{"formula": "Cs2(N3)Br", "sg": "I4/mmm", "xc": "HSE06", "computed band gap [eV]": 5.35}
{"formula": "Li5Al3Se6I2", "sg": "I-43m", "xc": "HSE06", "computed band gap [eV]": 3.89}
{"formula": "Ca3Hf2O7", "sg": "Cmc21", "xc": "HSE06", "computed band gap [eV]": 6.16}
{"formula": "BiInS3", "sg": "Pm", "xc": "HSE06", "computed band gap [eV]": 2.57, "measured": "BiInS3 (Pnma): band gap 1.3 eV (film, 500 nm, optical absorption)"}
{"formula": "GaGeSe", "sg": "R-3m", "xc": "DD-RSH-CAM with spin-orbit coupling", "computed band gap [eV]": 1.25}
{"formula": "NaCl-type strontium sulfide", "case": "start: r²SCAN", "xc": "GW (G0W0 from r2SCAN)", "computed band gap [eV]": 4.38, "measured": "band gap 4.1 eV"}
{"formula": "molybdenum trioxide (MoO3)", "sg": "Ama2", "xc": "G0W0 with spin-orbit coupling", "computed band gap [eV]": 4.12, "measured": "MoO3 (orthorhombic alpha-MoO3, Pnma): band gap 3.2 eV"}
{"formula": "BePtBr6", "sg": "C222_1", "xc": "HSE06", "computed band gap [eV]": 2.36}
{"formula": "Sr7CuIr16O48", "sg": "P31m", "xc": "HSE06", "computed band gap [eV]": 0.65}
{"formula": "In2Cr3O12", "sg": "Ia-3d", "xc": "r²SCAN", "computed band gap [eV]": 2.62}
{"formula": "Ba16Al7TiSnSb7S40", "sg": "Cm", "xc": "HSEsol", "computed band gap [eV]": 1.85}
{"formula": "Ac2Hf2O7", "sg": "Fd-3m", "xc": "HSE06", "computed band gap [eV]": 5.94}
{"formula": "SrPb2TeSe2", "sg": "P-3m1", "xc": "DD-r2SCANH with spin-orbit coupling", "computed band gap [eV]": 1.18}
{"formula": "Ta6AlBi", "sg": "I4/mmm", "xc": "r²SCAN", "computed band gap [eV]": 0.00}
{"formula": "La2O2(O2)", "sg": "C2/m", "xc": "r²SCAN", "computed band gap [eV]": 3.96}
{"formula": "LuGeSe3", "sg": "P2_1/c", "xc": "HSE06+D3", "computed band gap [eV]": 2.20}
{"formula": "Cu3TaTeSe3", "sg": "R3m", "xc": "HSEsol", "computed band gap [eV]": 2.17}
{"formula": "tricopper antimonide (Cu3Sb)", "sg": "Cmcm", "xc": "r²SCAN", "computed band gap [eV]": 0.00}
{"formula": "Pd3B", "sg": "C2/m", "xc": "r²SCAN", "computed band gap [eV]": 0.00, "measured": "Pd3B (Pnma): band gap 0 eV (metallic, no gap)"}
{"formula": "HfTa2ON4", "sg": "Cmcm", "xc": "HSE06", "computed band gap [eV]": 2.73}
{"formula": "Sr5PbGaN3", "sg": "Pnma", "xc": "HSE06", "computed band gap [eV]": 0.11}
{"formula": "BiAsO3", "sg": "P2_1/c", "xc": "HSE06", "computed band gap [eV]": 4.08}
{"formula": "SrMgSi", "sg": "P4/nmm", "xc": "r²SCAN", "computed band gap [eV]": 0.00}
{"formula": "Hf5Au4", "sg": "I4/mmm", "xc": "r²SCAN", "computed band gap [eV]": 0.00}
{"formula": "Bi3AsO6", "sg": "P-1", "xc": "HSE06", "computed band gap [eV]": 3.48}
{"formula": "Ca2La2NiO7", "sg": "Pc", "xc": "HSEsol", "computed band gap [eV]": 3.14}
{"formula": "SnP2S6", "sg": "R3", "xc": "HSE06+D3", "computed band gap [eV]": 2.30, "measured": "band gap 2.3 eV (layered rhombohedral R3, single crystal, UV-Vis-NIR transmission)"}
{"formula": "Ba8Bi3AsSe2", "sg": "C2", "xc": "DD-r2SCANH with spin-orbit coupling", "computed band gap [eV]": 1.30}
{"formula": "ordered Hg0.25Cd0.75Se2", "sg": "R-3", "xc": "G0W0 with spin-orbit coupling", "computed band gap [eV]": 1.10}
{"formula": "Y3O3TeI", "sg": "P4/nmm", "xc": "r²SCAN", "computed band gap [eV]": 1.46}
{"formula": "CeHf2ON3", "sg": "Pnma", "xc": "HSE06", "computed band gap [eV]": 1.28}
{"formula": "MnCo7", "sg": "Fm-3m", "xc": "r²SCAN", "computed band gap [eV]": 0.00}